First-principles data

Task: estimate the r²SCAN result for low-temperature covellite (cupric sulfide).
Answer: heat of formation -0.28 eV per atom
Measurements on CuS (P63/mmc) find a formation enthalpy of -0.275 eV/atom (298 K).

Task: estimate the r²SCAN result for Pd$_5$Gd$_3$ [Cmcm, No. 63].
Answer: modulus of rigidity (G) 25 GPa and Young modulus 70 GPa

Task: estimate the r2SCAN+rVV10 result for Ag$_4$BaTe$_3$ [P4/mmm, No. 123].
Answer: mass density 7.28 g cm⁻³, E$_{compound}$ − E$_{competing}$ phases 47 meV atom⁻¹ and E$_{coh}$ 3.36 eV per atom

Task: estimate the r²SCAN result for SnZn$_2$S$_4$ [I$\bar{4}$2m, No. 121].
Answer: mean atomic volume 22.5 A^3/atom

Task: estimate the r2SCAN+U result for FeAlF5 [Immm].
Answer: mean atomic volume 11.8 A^3/atom
When FeAlF5 (Immm) is measured, the volume is 11.71 Å³/atom (diffraction).

Q: What does HSE give for LiAlS2 [I-42d]?
A: The magnetization M is 0.00 μB per atom.

Q: What does DFT-LDA give for L12 Ga$_3$Sc?
A: The bulk modulus K is 91 GPa.

Task: estimate the r²SCAN result for CdAl4O7 [C2/c].
Answer: mean atomic volume 12.2 A^3/atom

Q: What does r²SCAN give for AlTcHf$_2$ (001) [P4/mmm, No. 123] (remark: on the Hf side of (001), C next to Hf, H to Hf and Tc)?
A: The r2SCAN dissociative adsorption energy of CH$_4$ (adjacent fragments) is -0.46 eV.

Q: What does G0W0 from r2SCAN give for TiBa$_2$S$_4$ [Pnma, No. 62]?
A: The calculated G₀W₀ gap is 3.55 eV.

Task: estimate the r²SCAN result for Pd$_7$MnCa$_2$P$_3$ [I$\bar{4}$m2, No. 119].
Answer: modulus of rigidity (G) 45 GPa and Young modulus 120 GPa

Q: What does r²SCAN give for the (100) surface of Zn2AlO2N [Cmc21]?
A: The IP is 5.78 eV.

Task: estimate the r²SCAN result for PtTi3N2 [P63/mmc].
Answer: heat of formation -1.58 eV per atom

Q: What does G0W0 from r2SCAN give for Na2ZnBr4 [Pnma]?
A: The calculated G₀W₀ gap is 6.66 eV.

Q: What does r²SCAN give for Hf$_2$UN$_4$ [Cmcm, No. 63]?
A: The mean atomic volume is 12.6 A^3/atom.

Task: estimate the RPBE result for In$_2$Ca (10$\bar{1}$2) [P6$_3$/mmc, No. 194].
Answer: RPBE adsorption energy of N 0.62 eV

Q: What does HSE give for Mg4Hg11NiS16 [Fmm2]?
A: The calculated energy gap is 1.48 eV.

Task: estimate the r²SCAN result for AlZn$_2$Ag$_2$ (20$\bar{1}$) [C2/c, No. 15].
Answer: surface energy γ 0.91 J/m²

Q: What does r2SCAN+rVV10 give for ordered Hg$_{0.75}$Zn$_{0.25}$S [P$\bar{4}$3m, No. 215]?
A: The ⟨γ⟩_Wulff is 0.38 J/m², the equilibrium crystal shape (ECS) flatness is 1, the elongation of the equilibrium morphology is 1 and the energy of formation for a particle 5 nanometres in size is -0.307 eV per atom.

Task: estimate the r2SCAN with spin-orbit coupling, ΔSCF result for rock salt calcium sulphide (ion: Sb3+).
Answer: Sb³⁺ Stokes shift 0.88 eV

Task: estimate the r²SCAN result for Zr$_{36}$Li [P$\bar{6}$m2, No. 187] (treated as non-magnetic).
Answer: mass density 6.35 g cm⁻³, E$_{coh}$ 5.50 eV per atom and DOS at the Fermi level 0.768 per eV per atom

Task: estimate the r²SCAN result for Cr$_4$Al$_3$Mg$_4$BiS$_{16}$ (10$\bar{2}$) [P2/m, No. 10].
Answer: surface energy γ 0.86 J/m²

Task: estimate the r2SCAN+rVV10 result for Mg$_2$BaLi$_2$Ge$_2$ [R$\bar{3}$m, No. 166].
Answer: bulk modulus K 41 GPa

Q: What does r2SCAN+rVV10 give for the (20-3) surface of Te3Se [C2/m]?
A: The surface energy γ is 0.28 J/m².